{"formula": "tetragonal Y2RhSi2", "sg": "P4/mbm", "xc": "r²SCAN", "cell volume per atom [Å3/atom]": 19}
{"formula": "monoclinic OsAsSe", "sg": "P2_1/c", "xc": "r²SCAN", "cell volume per atom [Å3/atom]": 18}
{"formula": "Cs2IrTe3O12", "sg": "C2/m", "xc": "r²SCAN", "cell volume per atom [Å3/atom]": 15}
{"formula": "V4Cr2Mn3", "sg": "P-3m1", "xc": "r²SCAN", "cell volume per atom [Å3/atom]": 13}
{"formula": "Bi2ScGaO6", "sg": "P21/c", "xc": "r²SCAN", "cell volume per atom [Å3/atom]": 12}
{"formula": "TlCl4", "sg": "C2/m", "xc": "r2SCAN+rVV10", "cell volume per atom [Å3/atom]": 32}
{"formula": "triclinic Y2Co(SO4)2(TeO3)2", "sg": "P-1", "xc": "r2SCAN+U", "cell volume per atom [Å3/atom]": 14}
{"formula": "Sc4Ru7Si6", "sg": "Im-3m", "xc": "r²SCAN", "cell volume per atom [Å3/atom]": 15}
{"formula": "trigonal Sr3Mn2ScO9", "sg": "P-3m1", "xc": "r2SCAN+U", "cell volume per atom [Å3/atom]": 12}
{"formula": "orthorhombic Ho6Ni2Ga", "sg": "Immm", "xc": "r²SCAN", "cell volume per atom [Å3/atom]": 24}
{"formula": "rhombohedral SrLa2Pd9", "sg": "R-3m", "xc": "r²SCAN", "cell volume per atom [Å3/atom]": 19}
{"formula": "monoclinic BaRuO4Br", "sg": "C2/m", "xc": "r²SCAN", "cell volume per atom [Å3/atom]": 24}
{"formula": "cubic copper(I) sulfide", "sg": "Pn-3m", "xc": "r²SCAN", "cell volume per atom [Å3/atom]": 20, "measured": "Cu2S (P43212): volume = 15.02 Å³/atom (diffraction)"}
{"formula": "triclinic Mg2Cr2O7", "sg": "P-1", "xc": "r2SCAN+U", "cell volume per atom [Å3/atom]": 12}
{"formula": "Sr2ZrTcO6", "sg": "P4/mmm", "xc": "r²SCAN", "cell volume per atom [Å3/atom]": 13}
{"formula": "Rb6CeCl8", "sg": "Fm-3m", "xc": "r2SCAN+U", "cell volume per atom [Å3/atom]": 39}
{"formula": "tetragonal MgZrIr2", "sg": "P4/mmm", "xc": "r²SCAN", "cell volume per atom [Å3/atom]": 16}
{"formula": "monoclinic K2Cr2TiTe6", "sg": "C2/m", "xc": "r2SCAN+rVV10", "cell volume per atom [Å3/atom]": 31}
{"formula": "rhombohedral Li3AmTe3", "sg": "R-3", "xc": "r2SCAN+rVV10", "cell volume per atom [Å3/atom]": 28}
{"formula": "AcMgAgP2", "sg": "P3m1", "xc": "r²SCAN", "cell volume per atom [Å3/atom]": 23}
{"formula": "La3SnC", "sg": "Pm-3m", "xc": "r²SCAN", "cell volume per atom [Å3/atom]": 28}
{"formula": "C2H2BrN3", "sg": "Pbca", "xc": "r2SCAN+rVV10", "cell volume per atom [Å3/atom]": 13, "measured": "volume = 13.56 Å³/atom (296 K, diffraction)"}
{"formula": "PbSn5Cl12", "sg": "C2/m", "xc": "r2SCAN+rVV10", "cell volume per atom [Å3/atom]": 29}
{"formula": "monoclinic CaIn6Te10", "sg": "C2", "xc": "r2SCAN+rVV10", "cell volume per atom [Å3/atom]": 36}
{"formula": "Ra3CdNb2O9", "sg": "P-3m1", "xc": "r²SCAN", "cell volume per atom [Å3/atom]": 15}
{"formula": "YMg2SnN", "sg": "P4/mmm", "xc": "r²SCAN", "cell volume per atom [Å3/atom]": 18}
{"formula": "hexagonal Y6CuBi2", "sg": "P-62m", "xc": "r2SCAN+rVV10", "cell volume per atom [Å3/atom]": 28}
{"formula": "trigonal C6H18ClN3O7S", "sg": "P31c", "xc": "r2SCAN+rVV10", "cell volume per atom [Å3/atom]": 8, "measured": "volume = 8.16 Å³/atom (300 K, diffraction)"}
{"formula": "CeU2S5", "sg": "Pna21", "xc": "r²SCAN", "cell volume per atom [Å3/atom]": 23}
{"formula": "Sr5Bi3H", "sg": "I4/mcm", "xc": "r2SCAN+rVV10", "cell volume per atom [Å3/atom]": 34}
{"formula": "rhombohedral SrIr6In12", "sg": "R-3m", "xc": "r²SCAN", "cell volume per atom [Å3/atom]": 22}
{"formula": "orthorhombic BaCu2Zn5", "sg": "Immm", "xc": "r²SCAN", "cell volume per atom [Å3/atom]": 18}